{"compound": "negatively charged NV center in diamond", "method": "Our DFT code (r2SCAN)", "radiative recombination lifetime [ns]": 22.9, "linear Stark dipole along the z axis [D]": 2.55}
{"compound": "Pd/Pd(100) at 325 K and 0.003 ML/s", "method": "PBE barriers and bonds in kinetic Monte Carlo", "log₁₀ of the nucleation density in islands/cm²": 12.89, "fraction of the seed layer still exposed at 1 ML [%]": 15.2}
{"compound": "Al18Ga30N48 doped with germanium and strained to +1%", "method": "HSE (32% exact exchange)", "ΔE vs. unstrained binaries [meV per cation]": 6}
{"compound": "IrB3S3", "space_group": "Cmc21", "method": "r²SCAN", "volume [Å^3/atom]": 12.2}
{"compound": "Ag-on-Ag(100) growth (strain +2%, substrate temperature 270 K, deposition rate 0.5 ML/s)", "method": "PBE barriers and bonds in kinetic Monte Carlo", "log₁₀ of the nucleation density in islands/cm²": 13.01, "fraction of the seed layer still exposed at 1 ML [%]": 6.57}
{"compound": "Na3B2H6(BH4)", "space_group": "Pm, No. 6", "method": "r²SCAN", "volume [Å^3/atom]": 10.9}
{"compound": "NaLaFeH6 (sodium lanthanum iron hydride)", "space_group": "F-43m, No. 216", "method": "HSE", "calculated smallest valence-to-conduction band separation at the same k-point [eV]": 3.90}
{"compound": "LuOs2BC", "space_group": "Cmcm", "method": "r²SCAN", "heat of formation [eV atom⁻¹]": -0.33}
{"compound": "Ir4SnB4 (iridium tin boride)", "space_group": "P42/n, No. 86", "system": "interstitial H (H_i)", "method": "r²SCAN", "binding energy (BE) of one additional H atom [eV]": -0.33, "lattice volume expansion due to a single hydrogen interstitial [Å3]": 3.2, "H-induced change in net cell magnetic moment (one atom added) [μB]": 0.00}
{"compound": "half-Heusler LuPdBi", "system": "(111) slab", "method": "r2SCAN+rVV10", "surface energy [J/m2]": 1.61}
{"compound": "HO–Si(O)–O–Si–OH surface dimer at +1% strain", "method": "VASP (PBE, half hole)", "O 1s chemical shift [eV]": 0.47, "Si 2p XPS shift of the left-hand atom [eV]": 1.94, "ΔBE(Si 2p, right atom) [eV]": 1.60}
{"compound": "Br|Si2|H at +2% strain with 25×10¹² electrons per cm²", "method": "Quantum ESPRESSO (PBE, charged gate)", "Stark contribution to the band-gap shift [meV]": 32}
{"compound": "LiTaN2 (lithium tantalum nitride)", "space_group": "I41/amd, No. 141", "method": "r²SCAN", "heat of formation [eV atom⁻¹]": -1.28}
{"compound": "La-Cu-Al compound LaCu4Al8", "space_group": "I4/mmm, No. 139", "system": "interstitial H (H_i)", "method": "r²SCAN", "binding energy (BE) of one additional H atom [eV]": -0.57, "lattice volume expansion due to a single hydrogen interstitial [Å3]": 2.0, "H-induced change in net cell magnetic moment (one atom added) [μB]": 0.00}
{"compound": "PbSnF6 (lead tin fluoride)", "space_group": "R-3, No. 148", "method": "r²SCAN", "volume [Å^3/atom]": 13.5}
{"compound": "ilmenite sodium bismuthate", "space_group": "R-3, No. 148", "method": "r²SCAN", "volume [Å^3/atom]": 14.3, "observed": "volume 14.31 Å³/atom (diffraction)"}
{"compound": "UMg2Ru2", "space_group": "I4/mmm", "method": "r²SCAN", "max. atomic moment [μB]": 1.47, "magnetization [T]": 0.00, "magnitude of the spin polarization at the Fermi level [%]": 0.0, "energy by which FM order is favored over the best competing order [meV per magnetic atom]": -9}
{"compound": "Na3SbO4 (sodium orthoantimonate)", "space_group": "P2/c, No. 13", "method": "r²SCAN", "calculated density [g/cm^3]": 4.36, "energy above the convex hull of competing phases [meV atom⁻¹]": -101, "crystal binding energy relative to isolated atoms [eV atom⁻¹]": 3.97}
{"compound": "Ce-Mg-Ni compound CeMgNi4", "space_group": "F-43m, No. 216", "method": "r2SCAN+rVV10", "net magnetic moment μ [Bohr magnetons per atom]": 0.00}
{"compound": "ZrO2: monoclinic ZrO2 with 3 O removed, in charge state +1, structure b2327a", "method": "r²SCAN", "E_rel (start = 0) [eV]": -0.72}
{"compound": "β-lithium sulfate", "method": "G0W0 from r2SCAN", "minimum direct G0W0 band gap (r2SCAN starting point) [eV]": 10.24, "Eg,dir − Eg (G0W0 on r2SCAN) [eV]": 0.04}
{"compound": "KPb2Cl5", "space_group": "I4/mcm", "method": "r2SCAN+rVV10", "net magnetic moment μ [Bohr magnetons per atom]": 0.00}
{"compound": "Ca4Y2Se7 (calcium yttrium selenide)", "space_group": "P-1, No. 2", "method": "r²SCAN", "heat of formation [eV atom⁻¹]": -2.26}
{"compound": "W Σ5(210) with C and H", "method": "Our DFT code (PBE)", "grain boundary formation energy [J/m2]": -0.330, "grain boundary embrittling potency [eV per solute]": 0.286, "expansion normal to the grain boundary [Å]": 0.551}
{"compound": "Ca-Pd compound CaPd3", "space_group": "Pnma, No. 62", "system": "ISPIN = 1", "method": "r²SCAN", "calculated electronic band gap [eV]": 0.00}
{"compound": "Nb-doped MoTe2 (10^18.5 cm⁻³) grown at 650 °C with an anion share of 0.3", "method": "Our DFT code (r2SCAN)", "log10 hole carrier concentration (cm-3)": 18.35, "μ − μ_sat [eV]": -0.774}
{"compound": "Pb2PdBr6 (lead palladium bromide)", "space_group": "P21/c, No. 14", "method": "r2SCAN+rVV10", "volume [Å^3/atom]": 28.8}
{"compound": "TiN/HfO2 (2.35 nm)/SiO2 (0.4 nm) stack with 1 Sc and 2 Zr in the cap plane, 3 vacancies in the oxygen plane, 4 vacancies in the contact plane and 1 C in the second plane", "method": "Tsu-Esaki tunnelling with the PBEsol/HSE06 barrier and PBEsol band mass", "log₁₀ of the leakage current density through the gate stack [A/cm²]": -5.98}
{"compound": "LaMgSi (lanthanum magnesium silicide)", "space_group": "P4/nmm, No. 129", "system": "(111) slab", "method": "r²SCAN", "work function Φ [eV]": 3.63}
{"compound": "cancrinite-type SiO2 at 1 bar and 345 K", "method": "PBE-D3(BJ)", "energy relative to the quartz analog [kJ/mol per T]": 10.4}
{"compound": "cubic GaN:Mg containing 24% cubic AlN (dopant concentration 10^16 cm⁻³, growth temperature 920 °C, anion share 1)", "method": "HSE (33% exact exchange)", "acceptor binding energy [eV]": 0.526}
{"compound": "Cs2NaYF6:Cr³⁺ at 8 GPa", "method": "VASP and PySCF (embedded CASSCF)", "position of the ²E level [eV]": 2.441, "E_abs(⁴T_2) [eV]": 1.822, "emission energy Eem [eV]": 1.493}